Computed values

2H-MoTe2 in P63/mmc, sheet, 1 layer / rev-vdW-DF2 / E_vac − E_CBM: 3.97 eV [measured: MoTe2 (P63/mmc): electron affinity = 4.14 eV (film, 5.6 nm, UPS valence edge combined with the Tauc gap)]